{"formula": "GaLaCaO4", "sg": "No. 62", "xc": "r²SCAN", "phonon frequency ω of the mode with the highest Raman intensity [cm-1]": 660, "area percentage of the strongest Raman peak": 12, "Raman scattering efficiency S of the strongest mode [×10⁻⁹ per cm per sr]": 34, "spectrally integrated Raman efficiency (all bands) [×10⁻⁹ per cm per sr]": 280, "mean ε_∞": 3.49}
{"formula": "KNd2NbO6", "sg": "C2/m", "case": "at 300 K", "xc": "r²SCAN", "wavenumber below which modes carry 50% of the heat in a polycrystal with 100 nm grains [cm-1]": 63, "wavenumber below which modes carry 90% of the heat in a polycrystal with 100 nm grains [cm-1]": 226}
{"formula": "Y5P4S", "sg": "No. 87", "xc": "r²SCAN", "electron-phonon resistivity at 300 K [μΩ-cm]": 16.0}
{"formula": "TiSrTeO6", "sg": "No. 149", "case": "calculated at 300 K", "xc": "r²SCAN", "cutoff frequency for 50% of the phonon heat transport [cm-1]": 68, "cutoff frequency for 90% of the phonon heat transport [cm-1]": 178}
{"formula": "Ga2CaO4", "sg": "No. 40", "xc": "r²SCAN", "mean atomic volume [Å3/atom]": 13.7, "experiment": "Ga2CaO4 (P21/c): volume = 13.29 Å³/atom (diffraction)"}
{"formula": "La2CoInO6", "sg": "P21/c", "case": "at 300 K", "xc": "r2SCAN+U", "cutoff frequency for 50% of the phonon heat transport [cm-1]": 52, "cutoff frequency for 90% of the phonon heat transport [cm-1]": 183}
{"formula": "AuLaGe", "sg": "No. 186", "xc": "r²SCAN", "√⟨u²⟩ per Cartesian component for La at 298 K [angstrom]": 0.090, "√⟨u²⟩ per Cartesian component for Au at 298 K [angstrom]": 0.096, "√⟨u²⟩ per Cartesian component for Ge at 298 K [angstrom]": 0.098}
{"formula": "Sr4Se3S", "sg": "R-3m", "case": "at 300 K", "xc": "r2SCAN+rVV10", "cutoff frequency for 50% of the phonon heat transport [cm-1]": 69, "cutoff frequency for 90% of the phonon heat transport [cm-1]": 118}